DFT results

formula	space group	system	functional	volume per atom [A^3/atom]	experiment
Mg2AsH	R-3m	at a pressure of 10 GPa	DFT-PBEsol	13.8	-
Nb2S2SeTe	P3m1	-	PBE+D3(BJ)	20.7	-
Ni2MgGe	Fm-3m	-	DFT-PBEsol	12.4	-
Ga3AlAs4	Amm2	under uniaxial strain of -1.5% in the [001] direction	GFN1-xTB (tight binding)	23.3	-
NaV2TiF11	C2/m	-	PBE+U	13.4	-
olivine-type MgAl2S4	-	-	DFT-PBEsol	18.9	volume = 19.10 Å³/atom (diffraction)
CdZnO2	P-6m2	-	DFT-r2SCAN	13.5	-
CdSiNCl	P3m1	-	DFT (LDA)	17.0	-
KLaTi2O6	P4/mmm	under uniaxial strain of -3% in the [100] direction	PET-OMat-S (machine-learned potential)	12.0	-
ZnTiIr2	Fm-3m	-2.4% biaxial strain in the (111) plane	DFT-r2SCAN	13.6	-
LaYAl2O6	P-3m1	-	MACE-MPA-0 (machine-learned potential)	12.9	-
Cd3MgS2Se2	Cmm2	-	DFT-PBEsol	25.9	-
BaCr3O6	C2/m	-	PBE+U	11.8	-
1T-TiSSe	P3m1	-	r2SCAN+D3(BJ)	20.4	-
Ga5P2As2Sb	R3m	biaxial ε∥ = +3%, (0001) plane	GFN1-xTB (tight binding)	25.3	-
WSTe	P-6m2	-	PBE+D3(BJ)	20.5	-
VCo2	P-3m1	-	DFT-PBEsol	11.0	-
ZnGeCSe	I212121	-	DFT-PBEsol	16.6	-
Ta3Mo2VC6	Pm	-4.5% biaxial strain in the (100) plane	SevenNet-0 (machine-learned potential)	10.4	-
SnWO5	Pmn21	biaxial ε∥ = -1.5%, (010) plane	PET-OMat-S (machine-learned potential)	14.2	-
YAlO3	R32	at 2 GPa	DFT-r2SCAN	11.2	YAlO3 (P63/mmc) at ambient pressure: volume = 12.34 Å³/atom (diffraction)
tetragonal BaNi2As2	-	under uniaxial strain of +2.4% in the [110] direction	MACE-MPA-0 (machine-learned potential)	20.3	-
Mg2ZnO3	I4/mmm	biaxial ε∥ = -0.8%, (001) plane	DFT-PBEsol	9.4	-
Sr2WTeO8	I-4	-	LAK	15.1	-
TiNb3CN3	P4/mmm	-1% biaxial strain in the (001) plane	DFT-r2SCAN	10.4	-
GaN	-	-	PBE+D3(BJ)	11.5	volume = 11.52 Å³/atom (diffraction)
RhCuAl2	P4/mmm	biaxial ε∥ = +1%, (001) plane	DFT-PBE	13.6	-
GeSiS2Se2	C2	under uniaxial strain of -0.5% in the [001] direction	DFT (LDA)	23.1	-
cubic MoC	-	-	SevenNet-0 (machine-learned potential)	10.5	-
B3ScAl2N6	P31m	-	DFT-PBEsol	8.8	-
RuCuAl4	P4/mmm	-	DFT-PBE	16.8	-
Zn2GeSiN4	Pc	+1.5% biaxial strain in the (010) plane	PET-MAD-S 1.6 (machine-learned potential)	11.0	-